First-principles data

With r²SCAN, of the electrons alone, at long wavelengths, we obtain for LiNO3 (R-3c) an optical anisotropy Δn of 0.269 and a refractive index (RI) of 1.611. In experiments on LiNO3 (R-3c), the refractive index is 1.429 (powder, at 589 nm, along c, grain immersion in white light).
With r²SCAN, of the electrons alone, at long wavelengths, we obtain for TlLaTe2 (R-3m) an optical anisotropy Δn of 0.008 and a refractive index (RI) of 2.893.
With r²SCAN, of the electrons alone, at long wavelengths, we obtain for K2BaO2 (P-3m1) an optical anisotropy Δn of 0.045 and a refractive index (RI) of 1.827.
Calculations on BiAsTeS2 (R3m) with r²SCAN, of the electrons alone, at long wavelengths yield an optical anisotropy Δn of 1.150 and a refractive index (RI) of 4.330.
Calculations on GeAsTe2I (P3m1) with r²SCAN, of the electrons alone, at long wavelengths yield an optical anisotropy Δn of 2.115 and a refractive index (RI) of 5.070.
With HSE06, of the electrons alone, at long wavelengths, we obtain for Tl2SrF4 (I4/mmm) an optical anisotropy Δn of 0.030 and a refractive index (RI) of 1.680.
Calculations on Pb5I2F8 (R3m) with r²SCAN, of the electrons alone yield an optical anisotropy Δn of 0.034 and a refractive index (RI) of 2.102.
Calculations on BaNiO2 (Cmcm) with r²SCAN, of the electrons alone, at long wavelengths yield an optical anisotropy Δn of 0.538 and a refractive index (RI) of 2.294.
Calculations on Na2ZrO3 (C2/m) with r²SCAN, of the electrons alone, at long wavelengths yield an optical anisotropy Δn of 0.196 and a refractive index (RI) of 1.840. In the lab, Na2ZrO3 (C2/c) shows a refractive index of 1.72 (at 589 nm, least principal value).
Calculations on alpha-MgSO4 with r²SCAN, of the electrons alone, at long wavelengths yield an optical anisotropy Δn of 0.014 and a refractive index (RI) of 1.589. In the lab, it shows a refractive index of 1.56 (orthorhombic, at 589 nm, single value).
Calculations on BeTiO3 (R-3c) with HSE06, of the electrons alone, at long wavelengths yield an optical anisotropy Δn of 0.111 and a refractive index (RI) of 2.247.
With r²SCAN, of the electrons alone, we obtain for RaPb2Cl6 (Immm) an optical anisotropy Δn of 0.007 and a refractive index (RI) of 1.930.
With HSE06, of the electrons alone, at long wavelengths, we obtain for matlockite (PbClF) (P4/nmm) an optical anisotropy Δn of 0.131 and a refractive index (RI) of 2.026. Measurements on it find a refractive index of 2.15 (single crystal, at 420 nm).
Calculations on YIO4 (P2/c) with HSE06, of the electrons alone, at long wavelengths yield an optical anisotropy Δn of 0.348 and a refractive index (RI) of 2.215.
With r²SCAN, of the electrons alone, we obtain for Bi2HgO4 (C2/m) an optical anisotropy Δn of 0.222 and a refractive index (RI) of 2.312.
With r²SCAN, of the electrons alone, at long wavelengths, we obtain for ZrCl4 (P21/c) an optical anisotropy Δn of 0.047 and a refractive index (RI) of 1.921.